| Formula | Symmetry | Case | experiment | Method | Remark | Result |
|---|---|---|---|---|---|---|
| UWN4 (uranium tungsten nitride) | P4/mmm | +1.5% (001) biaxial strain, out-of-plane dimension fixed | - | HSE12 | - | calculated E_gap 0.00 eV |
| GeSi5 | P2/c | - | - | PBEsol | - | hole conductivity effective mass (directional harmonic mean) 0.200 m_e |
| Hg4Mg3Se2Te5 | R3m | at 2 GPa | - | HSE06 | - | unit-cell parameter a 4.461 angstrom; lattice parameter c 75.86 angstrom; ρ 6.368 g cm⁻³; average nearest-neighbor distance 2.699 angstrom; minimum distance from Mg to its nearest neighbors 2.548 angstrom; first-shell Mg bond distance (max.) 2.766 angstrom |
| CaCoNiSi2 | P42/mmc | - | - | PBEsol | without LO-TO splitting | highest Γ-point phonon frequency 379 cm⁻¹ |
| CoNi2Cu2 | P-3m1 | - | - | AM05 | - | density of electronic states g(E) within roughly 0.2 eV on either side of the Fermi level 0.979 states/eV per atom; degree of spin polarisation around EF -63.60 %; largest local magnetic moment (spin contribution) 1.643 μ_B |
| tetragonal perovskite strontium hafnium oxide | - | -1.5% strain applied along the [110] axis | - | PBEsol | - | conduction-band effective mass 0.64 m_e |
| CaGaGe (calcium gallium germanide) | P6_3/mmc | - | a = 4.225, c = 17.315 Å (diffraction) | PBEsol | - | ρ 4.661 g cm⁻³; average nearest-neighbor distance 2.696 angstrom; unit-cell parameter a 4.227 angstrom; lattice parameter c 16.80 angstrom; mean Ge-site bond distance (CN = 3) 2.544 angstrom |
| CaCdAs (calcium cadmium arsenide) | C2/m | - | - | PBEsol | doubtful | hole conductivity effective mass (directional harmonic mean) 0.528 m_e |
| C4H12Br4FeP | F-43m | - | - | HSE06+D3 | - | net magnetization 0.23 μB/atom |
| SbInPAs | R3m | - | - | OFR2 | - | calculated E_gap 0.00 eV |
| alpha-dimagnesium tricarbide | - | -2% (001) biaxial strain | - | PBEsol | - | elastic strain energy 6.129 meV/atom; half-trace of the in-plane stress tensor (compression negative) -3.837 GPa |
| YScSe2O6F2 | Pm | +1.6% biaxial strain in the (010) plane | - | HSE06 | - | calculated minimum direct band gap 5.366 eV |